Calculated properties

According to PBEsol, Zn3GeAl [P63mc] has an atomic volume of 15.6 Å³/atom.
According to r2SCAN, Al3NP2 [P63mc, hexagonal] has a lowest zone-center optical phonon frequency (negative if imaginary) of 65.01 cm-1.
At the r2SCAN level, TaMo2S2Se4 [P3m1] (remark: doubtful: it includes the strain energy of another functional's geometry) shows an enthalpy of formation of -0.71 eV/atom.
According to PET-MAD-S 1.6+D3(BJ) (machine-learned potential), strontium hexafluorotitanate (SrTiF6) [R-3m, rhombohedral] has an atomic volume of 12.7 Å³/atom.
According to r2SCAN, Cd2Mg2STe3 [Cm, monoclinic] (at a pressure of 1.5 GPa) has an atomic volume of 30.5 Å³/atom.
According to non-SCC DFTB (tight binding), β-cristobalite SiO2 [I-42d] (+3% biaxial strain in the (110) plane) (remark: without LO-TO splitting) has a highest-frequency Γ mode without LO–TO splitting of 1182 cm-1. Measurements on unstrained SiO2 (P42/mnm) find a highest zone-centre phonon of 966.2 cm⁻¹ (Raman).
According to LAK, MoTaAlC [P-6m2] (remark: doubtful: it includes the strain energy of another functional's geometry) has an enthalpy of formation of -0.36 eV/atom.
At the r2SCAN0 level, ScAlGe2O7 [C2, monoclinic] shows a computed smallest direct gap of 7.143 eV.